Simulation summary

PBE gives InGa7PAs7 (Cm) a unit-cell edge length a of 27.74 Å, a unit-cell parameter b of 4.070 Å, a cell parameter along the c axis of 7.051 Å, a volumetric mass density of 4.996 g/cc, an average nearest-neighbour interatomic distance of 2.471 Å and a cell angle beta (conventional cell) of 104.7 deg. PBE predicts that ScInN2 (R-3m, No. 166) has an effective mass of electrons of 0.72 m_e. EAM (force field) predicts that AlCu (Pm-3m) has an atomic volume of 11.5 A^3/atom. Experiment gives AlCu (C2/m) a volume of 14.03 Å³/atom (diffraction). PBEsol gives KCaBi (P4/nmm) a volumetric mass density of 4.014 g/cc, an average nearest-neighbour interatomic distance of 3.317 Å, a unit-cell edge length a of 5.339 Å, a cell parameter along the c axis of 8.364 Å and a mean distance d_avg of the 4 nearest atoms from the Ca site of 3.193 Å. MACE-MPA-0 (machine-learned potential) predicts that NiPdMn2Co4O8 (C2/m) has a bulk modulus K of 145 GPa. optB88-vdW gives CrFeP2 (P-3m1, No. 164) a computed E_gap of 0.00 eV. LDA predicts that InAlN2 (P3m1, No. 156) has a directional harmonic mean hole mass ⟨1/m_h*⟩⁻¹ of 0.425 m_e. PW91 predicts that LaHfNO2 (Imma, No. 74) has a directional harmonic mean hole mass ⟨1/m_h*⟩⁻¹ of 0.500 m_e. PBEsol gives WTeMo2O12 (Cm, No. 8) (-1% isotropic strain within the (001) plane) a longest W bond length in the first coordination shell of 2.118 Å and an ε_zz (z normal to the (001) plane) of 0.600 %. PBE+D3(BJ) gives TiS2 (titanium disulfide) (P-3m1, No. 164) (in the ZrS2 lattice) an average nearest-neighbour interatomic distance of 2.480 Å and a mean distance d_avg of the 6 nearest atoms from the Ti site of 2.480 Å. rVV10 predicts that SnGe3S2Se2 (Pm, No. 6) ((001) biaxial strain, ε_∥ = +2.4%, ε_⊥ = 0) has an energy difference ΔE with respect to the unstrained lattice of 7.482 meV atom⁻¹ and a half-trace of the in-plane stress tensor (compression negative) of 1.878 GPa. r²SCAN predicts that NbWMoSi6 (Fmm2) has an average DOS within approximately ±0.2 eV of the Fermi level of 0.270 states/eV per atom. HSE06 gives a two-dimensional crystal of GeSe (germanium selenide) (uniaxial strain of +1% in the sheet plane, transverse to the shortest primitive vector) a VBM depth below vacuum of 4.42 eV. r²SCAN predicts that TiAu2 (I4/mmm, No. 139) (-0.8% isotropic strain within the (001) plane) has a minimum optical phonon frequency ω_min at the Γ point (imaginary modes negative) of 118.2 cm⁻¹. PBE+D3(BJ) gives alpha-HgI2 (P42/nmc) (-2.4% biaxial strain in the (001) plane) an atomic volume of 39.4 A^3/atom. Measurements on unstrained HgI2 (P42/nmc) find a volume of 39.46 Å³/atom (diffraction). PBE predicts that B2 YRh (Pm-3m) (at 8 GPa) (remark: without LO-TO splitting) has a maximum zone-center phonon frequency (no LO-TO splitting) of 158 cm⁻¹. PBE predicts that IrPt7Si8 (Pm, No. 6) has an atomic volume of 15.2 A^3/atom. vdW-DF-cx gives Cu3PO4F3 (R3) (on the lattice of Sn3PO4F3) an average DOS within approximately ±0.4 eV of the Fermi level of 0.555 states/eV per atom. PBEsol+D3(BJ) predicts that Cu2O (cuprous oxide) (Pn-3m, No. 224) (-1.2% isotropic strain within the (001) plane) has a computed minimum direct band gap of 0.529 eV. Experimentally, unstrained Cu2O (cuprite, Pn-3m) has a band gap of 2.1 eV. LDA predicts that Sn2NCl (R-3m) has an atomic volume of 19.5 A^3/atom. PBEsol gives Hf2Zr2CN2 (R3m, No. 160) (-0.75% isotropic strain within the (0001) plane) an atomic volume of 13.4 A^3/atom. SCAN predicts that Sr2ZrNbO6 (P4/mmm, No. 123) (initialized in the P4/mmm phase) has an average DOS within approximately ±0.2 eV of the Fermi level of 0.228 states/eV per atom. PET-OMat-S (machine-learned potential) gives Cd4S3Se (P3m1) (-0.5% biaxial strain in the (0001) plane) an atomic volume of 26.9 A^3/atom. PBE predicts that Ba3HfTi2O9 (P4mm, No. 99) (-2.4% isotropic strain within the (001) plane) (remark: doubtful) has an energy difference ΔE with respect to the unstrained lattice of 11.53 meV atom⁻¹. r2SCAN+rVV10 gives FeI2 (P-3m1) (-1% uniaxial strain along [11-20]) a magnetic moment per atom of 0.00 μ_B/atom. PBE gives LuAl3O6 (R3, No. 146) ((11-20) biaxial strain, ε_∥ = +2.25%, ε_⊥ = 0) a half-trace of the in-plane stress tensor (compression negative) of 8.607 GPa. r²SCAN predicts that BeLu2P2S (P-6m2, No. 187) has a computed E_gap of 1.22 eV. SevenNet-0 (machine-learned potential) predicts that HfZr2N3 (P2/m) (+0.75% biaxial strain in the (001) plane) has an energy difference ΔE with respect to the unstrained lattice of 1.377 meV atom⁻¹ and a half-trace of the in-plane stress tensor (compression negative) of 2.425 GPa. PET-OMat-S (machine-learned potential) gives FeMnNi (I4mm, No. 107) (remark: not the ground state) a single-crystal elastic constant C44 of 100.3 GPa, a Poisson's ratio ν_H in the Hill approximation of 0.228, a longitudinal sound velocity v_l (polycrystalline) of 4.784 km s⁻¹, a shear sound speed (polycrystalline) of 2.838 km s⁻¹ and a Θ_D (elastic) of 416.8 K. r2SCAN+D3(BJ) gives Ga2AlP3 (P3m1) a directional harmonic mean hole mass ⟨1/m_h*⟩⁻¹ of 0.286 m_e. rev-vdW-DF2 gives WReS4 (P-6m2, No. 187) a volumetric mass density of 7.734 g/cc, an average nearest-neighbour interatomic distance of 2.410 Å, a unit-cell edge length a of 3.182 Å, a cell parameter along the c axis of 12.20 Å and a mean distance d_avg of the 3 nearest atoms from the S site of 2.410 Å. PBE+D3(BJ) predicts that W4S5Te3 (P3m1, No. 156) (uniaxial strain ∥ [1-100]: +2%) has an atomic volume of 20.0 A^3/atom.